Computed values

* rhombohedral BaHfBi<sub>2</sub> (R-3m, rhombohedral), +2% biaxial strain in the (0001) plane, other dimensions held: LDA (VWN) density of electronic states g(E) within roughly 0.2 eV on either side of the Fermi level 0.259 states/eV per atom, average v<sub>F</sub> 5.041 10⁵ m/s
* tetragonal Rb<sub>2</sub>HgGeSe<sub>4</sub> (I-42m, tetragonal): PBEsol+D3(BJ) volume per atom 27.0 A^3/atom
* tetragonal MnPtNi<sub>2</sub> (P4/mmm, tetragonal): DFT-r2SCAN wavenumber of the lowest-lying optical phonon at the Brillouin zone centre (negative if imaginary) 159.8 cm^-1
* BaHfN2 (P4/nmm): DFT-r2SCAN a 4.133 Å, length of lattice vector c 8.391 Å, mass per unit volume 7.968 g/cm3, mean nearest-neighbour distance 2.228 Å; vs experimental value: a = 4.128, c = 8.382 Å (powder, diffraction)
* tetragonal CuIn<sub>4</sub>AlSe<sub>8</sub> (P-42m, tetragonal): DFT-PBEsol (remark: doubtful: the gap is so narrow that the bands may be inverted) reciprocal of the direction-averaged inverse hole effective mass 0.231 m0
* trigonal Nb<sub>3</sub>Sn<sub>2</sub>S<sub>5</sub>Se<sub>5</sub> (P3m1, trigonal): HSE06+D3(BJ) volume per atom 20.5 A^3/atom
* tetragonal scheelite LuNbO<sub>4</sub>: DFT-PBEsol (remark: doubtful: the cell is unstable against strain in DFT) C11 281.5 GPa, C12 133.0 GPa, C13 73.08 GPa, C33 227.3 GPa, C44 33.44 GPa
* orthorhombic BFCl<sub>2</sub> (Cmcm, orthorhombic): HSE06+D3 calculated E<sub>g</sub>^dir 7.084 eV
* tetragonal CoNi<sub>2</sub>MgC (P4/mmm, tetragonal): DFT-PBEsol volume per atom 10.6 A^3/atom
* triclinic GaB<sub>4</sub>As<sub>3</sub>PSb (P1, triclinic): DFT-PBEsol (remark: doubtful) electron effective mass m* 0.30 m0
* tetragonal Mn<sub>2</sub>CoAl (P4mm, tetragonal): MACE-MPA-0 (machine-learned potential) bulk modulus 127 GPa
* TlNaCdSnS4 (I-4): DFT (LDA) (remark: doubtful: it relaxed to a cell whose proportions differ from the given one's by over 8%) calculated VBM–CBM gap 1.66 eV
* hexagonal Ca<sub>3</sub>Sr<sub>3</sub>As<sub>4</sub>P<sub>2</sub> (P-62m, hexagonal): DFT-HSE06 calculated E<sub>g</sub>^dir 1.494 eV
* SrHfAu2Ga2 (P-6m2): DFT-PBEsol ΔH<sub>f</sub> -0.65 eV per atom
* trigonal InAlMo<sub>2</sub>O<sub>8</sub> (P-3m1, trigonal): DFT-r2SCAN (remark: without LO-TO splitting) highest optical phonon frequency at Γ 1010 cm^-1
* L12 NbZn<sub>3</sub>: DFT (LDA) C44 105.2 GPa, polycrystalline Poisson's ratio ν (Hill average) 0.263, longitudinal sound speed in the polycrystalline material 5.602 km/s, polycrystalline transverse sound velocity 3.178 km/s, θ<sub>D</sub> from elastic constants 434.6 K